With MACE-MPA-0 (machine-learned potential), we obtain for Cu3N (#182) (remark: without LO-TO splitting) a highest zone-center phonon of 485 cm-1. As measured, Cu3N (cubic anti-ReO3, Pm-3m) has a highest zone-centre phonon of 629.1 cm⁻¹ (film, FTIR reflectivity and transmissivity).

Calculations on rock-salt HfC (Fm-3m) (+1.5% uniaxial strain along [110], other dimensions held) with PBEsol (remark: without LO-TO splitting) yield a highest zone-center phonon of 454 cm-1.

Calculations on SiTe2 (#122) with r2SCAN (remark: without LO-TO splitting) yield a highest zone-center phonon of 378 cm-1.

With r2SCAN, we obtain for Al2SrTe4 (#97) (remark: without LO-TO splitting) a highest zone-center phonon of 352 cm-1.

With r2SCAN, we obtain for Pb3SnIr2 (#224) (sheared by +3% between the [001] and [110] axes) (remark: doubtful: the k-mesh, or the interpolation on it, may be too coarse; without LO-TO splitting) a highest zone-center phonon of 140 cm-1.

Calculations on MgLu3N (Pm-3m) with PBEsol (remark: without LO-TO splitting) yield a highest zone-center phonon of 362 cm-1.

Calculations on YScCTe (P-6m2) with HSE06 (remark: without LO-TO splitting) yield a highest zone-center phonon of 513 cm-1.

Calculations on BiIrTi (#216) (at p = 2 GPa) with vdW-DF-C09 (remark: without LO-TO splitting) yield a highest zone-center phonon of 200 cm-1.